Simulation summary

| formula | space group | case | functional | atomic volume [Å^3/atom] | experiment |
|---|---|---|---|---|---|
| PtCoNiSi6 | I4mm, #107 | - | MACE-MPA-0 (machine-learned potential) | 14.2 | - |
| CsPbICl2 | P4/mmm, #123 | - | AM05 | 41.5 | - |
| tetragonal NaNbO3 | P4/mbm, #127 | biaxially strained by -0.5% in the (100) plane | PET-OMAD-S+D3(BJ) (machine-learned potential) | 11.5 | unstrained NaNbO3 (Pbcm): volume = 11.89 Å³/atom (diffraction) |
| In8P7As | R3, #146 | - | MACE-MPA-0 (machine-learned potential) | 24.8 | - |
| Fe8PtNi3 | P-3m1, #164 | - | DFT-PBEsol | 11.6 | - |
| FeZrN2Cl | F222, #22 | - | SevenNet-l3i5 (machine-learned potential) | 15.5 | - |
| Pb4SSeTe2 | P2/m, #10 | - | PET-MAD-S 1.6 (machine-learned potential) | 31.6 | - |
| Ag2InSn | P4/mmm, #123 | biaxially strained by +1% in the (001) plane | PET-MAD-S 1.6 (machine-learned potential) | 21.1 | - |
| BSb | P63/mmc | - | vdW-DF2 | 26.9 | - |
| CuInSnO4 | Pmc2_1, #26 | - | DFT-r2SCAN | 12.0 | - |
| CsKHfF6 | P3m1, #156 | - | DFT-PBE | 19.2 | - |
| Si | C2/m, #12 | - | GFN1-xTB (tight binding) | 22.9 | Si (Fd-3m): volume = 20.02 Å³/atom (diffraction) |
| CsSrBr3 | Pnma, #62 | - | PET-OMat-S (machine-learned potential) | 42.4 | - |
| MnP-type CrP | Pnma | -4.5% biaxial strain in the (100) plane | PET-OMat-S (machine-learned potential) | 11.5 | unstrained CrP (Pnma): volume = 12.47 Å³/atom (diffraction) |
| SnGeSi2O8 | C2, #5 | biaxially strained by +2.4% in the (100) plane | MACE-MPA-0 (machine-learned potential) | 17.4 | - |
| Sr3Zr2SnO9 | P4/mmm | at 4 GPa | rigid-ion Morse (force field) | 13.8 | - |
| Li2CaSiO4 | P3_121, #152 | [0001] axis strained uniaxially by +1.2% | DFT-PBEsol | 10.7 | unstrained Li2CaSiO4 (I-42m): volume = 10.33 Å³/atom (diffraction) |
| ReCrO4 | Immm, #71 | [001] axis strained uniaxially by +1.5% | DFT-PBE | 10.6 | unstrained ReCrO4 (C2/m): volume = 10.23 Å³/atom (diffraction) |
| Hg3Zn3SeTe5 | P3m1 | - | DFT-r2SCAN | 31.0 | - |
| Cd2SeTe | R-3m | -1.2% uniaxial strain along [0001] | revPBE+D3(BJ) | 24.4 | - |
| Cu2Te | Imm2 | - | SevenNet-l3i5 (machine-learned potential) | 21.6 | - |
| Si6C5Ge | P3m1 | at 1.5 GPa | GFN1-xTB (tight binding) | 13.2 | - |
| Ga2AlP3 | I-4m2, #119 | biaxially strained by +1.5% in the (001) plane | MACE-MPA-0 (machine-learned potential) | 21.1 | - |
| cotunnite-type SnCl2 | Pnma, #62 | biaxially strained by +4.5% in the (100) plane | vdW-DF | 30.7 | unstrained SnCl2 (Pnma): volume = 26.49 Å³/atom (diffraction) |
| MgMn5S3Se3 | P3m1, #156 | - | MACE-MPA-0 (machine-learned potential) | 24.8 | - |
| ZrTiSi2 | Pmn2_1, #31 | biaxially strained by -0.5% in the (001) plane | MACE-MPA-0 (machine-learned potential) | 16.1 | - |
| CoVTe4 | Cmmm, #65 | - | DFT (LDA) | 22.9 | - |
| InGaAl4P6 | C222, #21 | [010] axis strained uniaxially by +0.75% | SevenNet-l3i5 (machine-learned potential) | 21.7 | - |
| W2O3S3 | Cmm2 | at 4 GPa | DFT-PBEsol | 19.4 | - |
| RuCuAl4 | Cmmm, #65 | biaxially strained by -1.5% in the (100) plane | DFT-r2SCAN | 13.6 | - |
| 4H-SiC | - | biaxially strained by -0.8% in the (11-20) plane | GFN1-xTB (tight binding) | 11.2 | unstrained SiC (27-layer polytype, R3m): volume = 10.34 Å³/atom (diffraction) |
| ZrNb7 | P2/m, #10 | biaxially strained by -2.25% in the (100) plane | SevenNet-0 (machine-learned potential) | 18.5 | - |